Computed values

Rb$_2$PoBr$_6$(111) slab [Fm$\bar{3}$m, no. 225], 18.7 Å film | DFT (PBEsol) | CBM depth below vacuum: 3.97 eV
Rh3NiAl4 [P4/mmm] | DFT (PBEsol) | optical reflectance for 589 nm light: 48.12 % | n at 589 nm: 2.489 | Im(ñ) at 589 nm: 2.649 | n at 193 nm: 2.194 | Im(ñ) at 193 nm: 1.759
Ge5SeS5 [P1] | DFT (r2SCAN) | near-Fermi-level density of states (DOS, window half-width ≈ 0.4 eV): 0.319 states/eV per atom
A-type Lu2O3 [P-3m1] | hybrid DFT (HSE06) | average volume per atom: 12.8 Å³ per atom [experimental value: Lu2O3 (I213): volume = 13.94 Å³/atom (diffraction)]
TiVS$_3$ [P2$_1$/m, no. 11], $\mathrm{Se_{S}}$ defect (4-fold site), 1 in 18 | hybrid DFT (HSE06) (remark: doubtful: it includes the strain energy of another functional's geometry) | substitution energy E$_{sub}$: 0.50 eV
NiSi(100) slab [Pmmn, no. 59], 7.4 Å film | DFT (r2SCAN) | work function φ: 4.96 eV [experimental value: NiSi (Pnma): work function = 4.84 eV (approximate value)]
MgScHfFe(110) slab [P4mm, no. 99], 4.3 Å film | mTASK | near-Fermi-level density of states (DOS, window half-width ≈ 0.2 eV): 0.839 states/eV per atom
Mn$_5$Co$_6$Si(001) slab [Immm, no. 71], 11.9 Å film | DFT (PBEsol) | near-Fermi-level density of states (DOS, window half-width ≈ 0.2 eV): 0.960 states/eV per atom | spin polarization around the Fermi energy: 38.01 % | maximum atom-resolved spin moment: 3.256 Bohr magnetons
TaIr$_2$RuSi$_2$ [I4mm, no. 107] | OFR2 (remark: doubtful: the average over energy may be far from the value at the Fermi level itself, and can even change the other way) | near-Fermi-level density of states (DOS, window half-width ≈ 0.4 eV): 0.293 states/eV per atom
NaMgCuF6 [P312], (11-20) surface, 10.3 Å film | HISS (remark: doubtful: the run may have ended in a false, metastable or unconverged electronic or spin state) | theoretical bandgap energy: 3.61 eV
Mo$_3$Rh [Pm$\bar{3}$n, no. 223] | PBEsol+DMFT | theoretical bandgap energy: 0.00 eV
Ti$_2$NbZn [I4/mmm, no. 139], $\mathrm{Ti_{Zn}}^{0}$ defect, 36-atom cell, from the pure elements | DFT (PBEsol) | ΔE$_f$: 0.90 eV
NiAgAl$_3$ [R3m, no. 160], $\mathrm{V_{Ni}}^{0}$ defect, 35-atom cell | vdW-DF3-opt2 | near-Fermi-level density of states (DOS, window half-width ≈ 0.4 eV): 0.494 states/eV per atom
Bi$_3$InS$_6$(010) slab [P2$_1$/m, no. 11], 8.0 Å film | hybrid DFT (HSE06) | CBM depth below vacuum: 3.99 eV
MgTi(101) slab [P4/nmm, no. 129], 13.7 Å film | r²SCAN+rVV10 | surface energy γ: 1.61 J/m^2
GaAl$_4$As$_2$Sb$_3$ [I$\bar{4}$m2, no. 119] | DFT (PBEsol) (remark: doubtful) | average electron effective mass: 0.18 m₀